[the Bethe-Salpeter equation (on r2SCAN's bands)] trigonal yttrium oxyfluoride: binding energy of the lowest singlet exciton by the Bethe-Salpeter equation = 1.255 eV, height of the first bright exciton above the lowest singlet = 329 meV, total oscillator strength of the first bright exciton = 0.15 per nm³, best-polarised oscillator strength of the first bright exciton = 0.5 per nm³, height of the lowest singlet exciton above the lowest triplet = 85.7 meV
[RPBE against the same structure] tantalum carbide (P6_3/mmc), compare: structure: energy in RPBE above the lower structure in its try's report = 49 meV per atom
[DFT-r2SCAN] AcCuS2 (P4/nmm): density = 6.79 g/cm³, cohesive energy = 4.89 eV/atom, states at Fermi level = 0.052 per eV per atom
[DFT-r2SCAN] potassium metagallate (P4_12_12): energy of formation = -2.02 eV per atom
[DFT-r2SCAN] manganese thiogallate (Pna2_1): largest atomic moment = 4.19 μB, magnetisation = 0.00 T, lead of parallel spins over the best other order = -8 meV per magnetic atom
[r2SCAN+U] NaCrTc2O6 (R3): energy of formation = -1.90 eV per atom
[DFT-HSE06] rubidium germanium chloride (R3c): calculated least direct gap = 2.69 eV [experiment: RbGeCl3 (P21/m): optical gap = 3.9 eV (powder, UV-visible absorption edge)]
[DFT-r2SCAN] TiW4C5 (R-3m): density = 13.68 g/cm³, cohesive energy = 7.78 eV/atom, states at Fermi level = 0.19 per eV per atom